Q: What does rigid-ion Morse (force field) give for SnGeO$_{4}$ [I$\bar{4}$m2, tetragonal] (pressure: 20 GPa)?
A: The volume is 10.7 Å³ per atom.

Task: estimate the HSE result for AgSb [P2$_{1}$/m, monoclinic].
Answer: volume 22.4 Å³ per atom

Task: estimate the LDA result for AuPd$_{4}$ [I4/mmm, tetragonal].
Answer: volume 14.7 Å³ per atom

Q: What does r²SCAN give for AlGa$_{3}$P$_{2}$Sb$_{2}$ [C2, monoclinic]?
A: The volume is 24.2 Å³ per atom.

Q: What does MACE-MPA-0 (machine-learned potential) give for BeCd$_{2}$Zn$_{5}$Te$_{8}$ [R3m, rhombohedral]?
A: The volume is 30.5 Å³ per atom.

Task: estimate the PET-OMat-S (machine-learned potential) result for iron distannide [P4/mmm, tetragonal].
Answer: volume 20.4 Å³ per atom
In experiments on FeSn2 (I4/mcm), the volume is 18.92 Å³/atom (295 K, diffraction).

Q: What does GGA-PBEsol give for zinc-blende boron phosphide [F$\bar{4}$3m, cubic] (ε_[001] = -2.4%, uniaxial)?
A: The volume is 11.4 Å³ per atom.
Experiment gives unstrained BP (F-43m) a volume of 11.68 Å³/atom (diffraction).

Task: estimate the HISS result for TiZr$_{2}$Zn$_{3}$ [P4/mmm, tetragonal].
Answer: volume 17.3 Å³ per atom